Calculated properties

compound; space group; method; calculated energy gap [eV]; experiment
rhombohedral ordered Sn0.1Ge0.9; R3m, No. 160; DFT (LDA); 0.00; Sn0.1Ge0.9 (alloy, Fd-3m): smallest direct gap 0.53 eV (film, 59 nm, 82 K, photovoltage spectroscopy)